Simulation summary

Task: estimate the r2SCANh result for AsO2 (space group Pnma, #62).
Answer: computed band gap 5.47 eV

Q: What does HSEsol give for AgAsBa (space group P63/mmc, #194)?
A: The computed band gap is 0.67 eV.

Task: estimate the r2SCAN+D4 result for Br5OPS (space group P-1, #2).
Answer: computed band gap 1.32 eV

Task: estimate the HSE06 with spin-orbit coupling result for GeHgTe4Tl2 (space group I-42m, #121).
Answer: computed band gap 0.33 eV

Q: What does HSE06+D3 give for Bi2O2Se (space group I4/mmm, #139)?
A: The computed band gap is 1.27 eV.

Task: estimate the HSEsol result for cubic perovskite I3RbSn.
Answer: computed band gap 0.45 eV

Q: What does HSE06 give for NbTeBr3 (space group P2/c)?
A: The computed band gap is 1.57 eV.

Task: estimate the PBE result for Fe2Rh5Sc (space group I4/mmm, #139).
Answer: computed band gap 0.00 eV

Task: estimate the HSE06 result for AgF3 (space group P6122, #178).
Answer: computed band gap 2.06 eV

Q: What does r2SCAN+rVV10 give for GdHO2 (space group Pca21, #29)?
A: The computed band gap is 4.70 eV.

Task: estimate the r2SCAN+U result for HMn2O4 (space group P21, #4).
Answer: computed band gap 0.00 eV

Q: What does r2SCAN give for LiO5PV (space group Cmme, #67)?
A: The computed band gap is 1.70 eV.

Q: What does r2SCAN0 give for B2MgO4 (space group P21, #4)?
A: The computed band gap is 9.21 eV.

As measured, Cl3HgTl (Pnma) has a band gap of 2.74 eV (single crystal, 292 K, optical absorption edge).
Task: estimate the HSE06 result for Cl3HgTl (space group Pnma, #62).
Answer: computed band gap 3.45 eV

Task: estimate the HSE06 result for Nb3S6Sn (space group P6322, #182).
Answer: computed band gap 0.00 eV

Q: What does DD-r2SCANH with spin-orbit coupling give for cubic F6GeRb2 (space group Fm-3m, #225)?
A: The computed band gap is 13.09 eV.

Task: estimate the HSE06 result for AcO4Ta (space group P2/c, #13).
Answer: computed band gap 5.57 eV

Task: estimate the r2SCAN+U result for FeLiO3 (space group R3c, #161).
Answer: computed band gap 0.08 eV

Q: What does r2SCAN+U give for CrMn2O6Os (space group R3, #146)?
A: The computed band gap is 1.31 eV.

Q: What does HSE06+D3 give for Ag(IO3)2 (space group P21/c)?
A: The computed band gap is 2.31 eV.

Task: estimate the r2SCAN+rVV10 result for NaOH·2H2O (space group Cm, #8).
Answer: computed band gap 4.83 eV

Q: What does HSE06 give for AlInLi2S4 (space group Pc, #7)?
A: The computed band gap is 4.06 eV.

Q: What does r2SCAN give for CdCsSSbTe2 (space group Cmc21, #36)?
A: The computed band gap is 1.14 eV.

Q: What does r2SCAN+D4 give for AsAuTe (space group Pca21, #29)?
A: The computed band gap is 0.44 eV.